Calculated properties

Crystal  Space group  Case  Method  Remark  Result  measured
BiSb3SeTe5  Cm  -  PBE+D3(BJ)  -  formation energy -0.17 eV per atom  -
GeSi14C  P3m1  +1.6% uniaxial strain along [11-20], other dimensions held  PET-OMat-S (machine-learned potential)  -  strain energy per atom 2.307 meV atom⁻¹; applied uniaxial stress (σ > 0 for tension) 2.425 GPa  -
Sn2ZnO3  Cmm2  -  RPBE  doubtful: it relaxed to a cell whose proportions differ from the given one's by over 8%  formation energy -1.10 eV per atom  -
ordered Ge0.5Si0.5O2  Cmmm  +3% biaxial strain in the (001) plane, other dimensions held  rigid-ion Morse (force field)  -  strain energy per atom 27.05 meV atom⁻¹; avg. in-plane stress (+ = tension) 14.54 GPa  -
CSiO4  C2221  -  PBE  -  formation energy -1.79 eV per atom  -
ordered Ga0.5Al0.5As  R3m  -2.4% biaxial strain in the (0001) plane, other dimensions held  PBEsol  without LO-TO splitting  maximum zone-center phonon frequency (no LO-TO splitting) 388 cm-1  -
ordered Si1.5Ge3.5C  Cm  -  PET-OMAD-S (machine-learned potential)  -  Debye temperature from elastic wave velocities 417.2 K  -
AgInSTe  I212121  -  PBE+D3  -  volume 28.6 Å3/atom  -
Ir2TlPb2  P-3m1  -  PBEsol  -  total density of states (TDOS) at E_F 0.336 states/eV per atom  -
Zr2SnPtS8  C2/m  C2/m order with 67% unlike pairs  PBE  -  volume 23.3 Å3/atom  -
TaNbMo2P4  Amm2  -  MACE-MPA-0 (machine-learned potential)  -  formation energy -0.78 eV per atom  -
In2O3  C2/m  -2% biaxial strain in the (100) plane  r²SCAN  -  longest In bond length in the first coordination shell 2.288 Å; out-of-plane strain ε_⊥ for the (100) orientation 1.953 %  -
PtWO4  P2/c  -  PBE  -  volume 12.1 Å3/atom  -
diamond-cubic Ge  Fd-3m  -  LDA  -  DOS near E_F (about ±0.2 eV) 0.024 states/eV per atom  -
Al3PAsSb  Imm2  -  MACE-MPA-0 (machine-learned potential)  -  formation energy -0.38 eV per atom  -
Ba4Co2P3Cl3  C2/m  -  SevenNet-l3i5 (machine-learned potential)  -  lowest zone-center optical phonon frequency (negative if imaginary) 21.96 cm-1  -
Co4Ta4Si7  I4/mmm  -  PBE  -  max. atomic spin moment m_s 0.000 μ_B  -
LaIrP  I41md  -2.25% biaxial strain in the (110) plane  optB88-vdW  -  DOS near E_F (about ±0.2 eV) 0.667 states/eV per atom  -
InAlO3  R3m  -  MACE-MPA-0 (machine-learned potential)  -  Hill-averaged shear modulus G_H 83.66 GPa; Young's modulus (Voigt–Reuss–Hill average) 217.0 GPa; elastic modulus C11 273.9 GPa; elastic modulus C12 142.8 GPa; elastic modulus C13 116.7 GPa; elastic modulus C33 305.5 GPa  -
Mg5Co9As7  P-6  on the lattice of Mg5Co9P7  PBE  -  calculated energy band gap 0.00 eV  -
KYHf2Se6  Amm2  -  PBE  -  volume 28.7 Å3/atom  -
Heusler Ru2FeSn  -  -  PBEsol  -  volume 14.5 Å3/atom  volume = 14.91 Å³/atom (diffraction)
AlPN2  -  isolated sheet, +0.8% biaxial strain in its plane  r²SCAN  -  IP 6.16 eV  -
Li2HfO3  C2/m  -  LDA  -  density 6.919 g/cm3; mean NN distance 2.072 Å; length of lattice vector a 5.294 Å; cell parameter along the b axis 9.107 Å; unit-cell edge length c 5.111 Å; β (conventional cell) 110.5 deg  Li2HfO3 (Cc): density = 6.54 g/cm³ (directly measured, not X-ray density)